DFT results

formula  space group  case  method  V/N [Å^3/atom]  observed
LuKGe₂O₆  C2/c, No. 15  -  r2SCAN  14.0  -
Ca₄BiO₁₀B₃  Cm, No. 8  -  r2SCAN+rVV10  12.6  -
Mo₂WSc₁₈O₃₆  P-3, No. 147  -  r2SCANh  11.2  -
Zr₈CrPb₇O₂₄  P1, No. 1  -  B3LYP  15.1  -
AuY₅Te₄  I4/m, No. 87  -  r2SCAN  29.0  -
Ti₈Al₇ScN₁₆  P-1, No. 2  -  r2SCAN  9.1  -
MgLaSb₂  P4/nmm, No. 129  -  r2SCAN  28.3  -
Ta₃LaO₉  P2₁/m, No. 11  -  HSE06  14.8  Ta3LaO9 (Pnma): volume = 12.11 Å³/atom (diffraction)
PrAsO3  P21/c  -  r2SCAN+rVV10  14.5  -
ZnNi₄Ca  P-6m2, No. 187  -  r2SCAN  13.9  -
perovskite PdLaO₃  -  -  r2SCANh  12.9  volume = 12.86 Å³/atom (diffraction)
Zn8WP8Se7S16  Cm  no spin  r2SCAN+D4  21.4  -
Ga₃NiMg₃  P-62m, No. 189  -  r2SCAN  18.0  -
InCa₂PN₄  Pmn2₁, No. 31  -  r2SCAN  14.3  -
Al₈Ir₂V  C2/m, No. 12  -  r2SCAN  14.3  -
NbTe₅  Cmcm, No. 63  -  r2SCAN+D4  32.7  -